Calculated properties

Task: estimate the SCAN0 result for tetragonal BaCs2F2SrTe2 (P4mm, No. 99).
Answer: computed band gap 2.70 eV

Q: What does DFT (r2SCAN) give for orthorhombic As4Ga2MgSi (Aem2, No. 39)?
A: The computed band gap is 0.68 eV.

Task: estimate the DFT-PBEsol result for hexagonal MgS2Zr (P6_3/mmc, No. 194) (lattice fixed to that of MgZrSe2).
Answer: computed band gap 0.29 eV

Q: What does rev-vdW-DF2 give for Mn2Zr Laves phase (without spin polarization)?
A: The computed band gap is 0.00 eV.

Task: estimate the B1WC result for Pb3CdTe4 (Amm2).
Answer: computed band gap 0.93 eV

Task: estimate the SOGGA11-X result for rhombohedral CrF6Tl (R-3, No. 148) (-0.75% (0001) biaxial strain).
Answer: computed band gap 6.12 eV

Q: What does HSE12 give for hexagonal BaFe4O7 (P6_3/m, No. 176) ([1-100] axis strained uniaxially by +2.25%) (remark: not the ground state)?
A: The computed band gap is 3.30 eV.

Q: What does RS-DDH give for rhombohedral Mg2O6PbZr (R3, No. 146)?
A: The computed band gap is 4.08 eV.

Q: What does TASK give for monoclinic P2S3 (P2_1/c, No. 14)?
A: The computed band gap is 2.85 eV.

Task: estimate the r2SCAN0 result for monoclinic Al2Ga4N5P (Cm, No. 8) (6 GPa).
Answer: computed band gap 2.07 eV

Task: estimate the DFT-PBEsol result for tetragonal Fe2NNiPt (P4/mmm, No. 123) (10 GPa).
Answer: computed band gap 0.00 eV

Q: What does DD-RSH-CAM give for trigonal CuScSe2 (P3m1, No. 156)?
A: The computed band gap is 1.67 eV.

Q: What does TASK give for tetragonal GeK2MgS4 (I-42m, No. 121)?
A: The computed band gap is 3.97 eV.

Q: What does DFT (LDA) give for orthorhombic O2Se (Pmc2_1, No. 26)?
A: The computed band gap is 3.55 eV.

Task: estimate the DFT (r2SCAN) result for hexagonal Co3V (P6_3/mmc, No. 194) (+1.5% (0001) biaxial strain).
Answer: computed band gap 0.00 eV

Q: What does DFT (LDA) give for monoclinic C16H12S2 (P2_1, No. 4)?
A: The computed band gap is 2.66 eV.

Q: What does hybrid DFT (HSE06) give for orthorhombic GeTaV (Imma, No. 74)?
A: The computed band gap is 0.00 eV.

Q: What does evGW0@r2SCAN give for CO2 (Pbcn) (at 3 GPa)?
A: The computed band gap is 10.97 eV.

Task: estimate the hybrid DFT (HSE06) result for orthorhombic AgI4Li2Na (Aem2, No. 39).
Answer: computed band gap 4.01 eV

Task: estimate the DD-r2SCANH result for tetragonal CsGeN (P4/nmm, No. 129).
Answer: computed band gap 4.74 eV

Task: estimate the DFT (LDA) result for C16H16N2O4 (P-1).
Answer: computed band gap 2.93 eV

Task: estimate the hybrid DFT (HSE06) result for monoclinic As6LaY5 (C2/m, No. 12) (+2% (010) biaxial strain).
Answer: computed band gap 0.00 eV

Task: estimate the hybrid DFT (HSE06) result for trigonal Cd2PbS3 (P3m1, No. 156) (lattice fixed to that of PbCd2Se3).
Answer: computed band gap 1.86 eV

Task: estimate the GW (G0W0@PBEsol) result for rhombohedral Al2In3P5 (R3m, No. 160) (-1% (11-20) biaxial strain).
Answer: computed band gap 1.49 eV
Experiment gives Al2In3P5 (alloy, P63mc) a band gap of 2.23 eV (nanostructure, 300 K, photoluminescence).